How well do first-principles methods describe C26H16S2 (P2/c)?

Volume. Calculations give 10.2 Å³/atom with rVV10, 10.29 Å³/atom with r2SCAN+D4 and 10.19 Å³/atom with r2SCAN+D3(BJ). Experiment gives 10.57 Å³/atom (173 K, diffraction).